CuCo2 (space group P-3m1) was studied in PET-OMat-S (machine-learned potential), where its elastic constant C44 equals 64.66 GPa, its Poisson's ratio (Hill average) equals 0.306, its longitudinal speed of sound in a polycrystal equals 5.563 km/s, its transverse speed of sound in a polycrystal equals 2.941 km/s and its elastic Debye temperature equals 437.8 K.

fcc Al was studied in PBE+D3, where its elastic constant C44 equals 40.60 GPa. In the lab, it shows a C44 of 28 GPa (fcc, single crystal, 298 K).

Within PET-OMat-S (machine-learned potential), Sn2Si6CGe7 (space group P3m1, trigonal) is found to have an elastic constant C44 of 25.72 GPa.

NbP (space group I4_1md, tetragonal) was studied in PBEsol, where its elastic constant C44 equals 104.3 GPa, its Poisson's ratio (Hill average) equals 0.269, its longitudinal speed of sound in a polycrystal equals 7.275 km/s, its transverse speed of sound in a polycrystal equals 4.088 km/s and its elastic Debye temperature equals 542.7 K. Experimentally, it has a C44 of 109 GPa (tetragonal non-centrosymmetric, single crystal, 77 K, ultrasound pulse-echo).

Within GFN1-xTB (tight binding), Ga4InP5 (space group R3m, rhombohedral) is found to have an elastic constant C44 of 32.81 GPa.

MgCuS2 (space group P-4m2, tetragonal) was studied in PET-OMat-S (machine-learned potential), where its elastic constant C44 equals 13.98 GPa, its Poisson's ratio (Hill average) equals 0.419, its longitudinal speed of sound in a polycrystal equals 5.095 km/s, its transverse speed of sound in a polycrystal equals 1.900 km/s and its elastic Debye temperature equals 235.0 K.

AgGaTe2 (space group I-42d) was studied in MACE-MPA-0 (machine-learned potential), where its elastic constant C44 equals 20.69 GPa, its Poisson's ratio (Hill average) equals 0.328, its longitudinal speed of sound in a polycrystal equals 3.152 km/s, its transverse speed of sound in a polycrystal equals 1.595 km/s and its elastic Debye temperature equals 168.1 K. In the lab, it shows a longitudinal speed of sound of 2.99 km/s and a Debye temperature of 212 K (chalcopyrite).

Rb2LiBiCl6 (space group P4/mmm) was studied in PET-MAD-S 1.6 (machine-learned potential), where its elastic constant C44 equals 8.13 GPa.

Within PET-OMat-S+D3(BJ) (machine-learned potential), Al3PAs2 (space group P6_3mc, hexagonal) is found to have an elastic constant C44 of 34.41 GPa, a Poisson's ratio (Hill average) of 0.274, a Vickers hardness (empirical estimate) of 6.258 GPa, a longitudinal speed of sound in a polycrystal of 6.338 km/s, a transverse speed of sound in a polycrystal of 3.539 km/s and an elastic Debye temperature of 419.3 K.

Li2GaAlGe2 (space group R3m) was studied in SevenNet-l3i5+D3(BJ) (machine-learned potential), where its elastic constant C44 equals 27.87 GPa, its Poisson's ratio (Hill average) equals 0.309, its longitudinal speed of sound in a polycrystal equals 5.247 km/s, its transverse speed of sound in a polycrystal equals 2.759 km/s and its elastic Debye temperature equals 353.7 K.

Within PET-MAD-S 1.6 (machine-learned potential), PbGeMoO6 (space group P312, trigonal) is found to have an elastic constant C44 of 37.18 GPa, a Poisson's ratio (Hill average) of 0.329, a longitudinal speed of sound in a polycrystal of 4.939 km/s, a transverse speed of sound in a polycrystal of 2.495 km/s and an elastic Debye temperature of 350.0 K.

Within r2SCAN, RuGa (space group Pm-3m) (on the lattice of RuSi) is found to have an elastic constant C44 of 178.4 GPa, a Poisson's ratio (Hill average) of 0.314, a longitudinal speed of sound in a polycrystal of 6.827 km/s, a transverse speed of sound in a polycrystal of 3.555 km/s and an elastic Debye temperature of 511.5 K.

Within PBE, MgTi (space group Pm-3m, cubic) is found to have an elastic constant C44 of 75.33 GPa and a Poisson's ratio (Hill average) of 0.300.

Within PET-MAD-S 1.6 (machine-learned potential), GaInNAs (space group P3m1, trigonal) is found to have an elastic constant C44 of 30.39 GPa, a Poisson's ratio (Hill average) of 0.376, a Vickers hardness (empirical estimate) of 3.208 GPa, a longitudinal speed of sound in a polycrystal of 4.222 km/s, a transverse speed of sound in a polycrystal of 1.885 km/s and an elastic Debye temperature of 237.3 K.

Within PBEsol, ZnOsYLu (space group F-43m, cubic) is found to have an elastic constant C44 of 56.22 GPa, a Poisson's ratio (Hill average) of 0.327, a longitudinal speed of sound in a polycrystal of 3.934 km/s, a transverse speed of sound in a polycrystal of 1.994 km/s and an elastic Debye temperature of 247.7 K.

Within TPSS, fcc Cu is found to have an elastic constant C44 of 96.87 GPa. Experiment gives it a C44 of 75.4 GPa (single crystal, 298 K, adiabatic).